DFT results

Task: estimate the HSE06 result for PuIn3 [P4/mmm] (+0.8% biaxial strain in the (001) plane) (remark: not the ground state).
Answer: density of states within about 0.4 eV of the Fermi energy 0.412 states/eV per atom and largest atomic spin magnetic moment 4.972 μB

Experimentally, SnSe2 (P-3m1) has a volume of 25.73 Å³/atom (diffraction).
Q: What does rev-vdW-DF2 give for 1T-SnSe2 [P-3m1]?
A: The volume is 26 Å³/atom.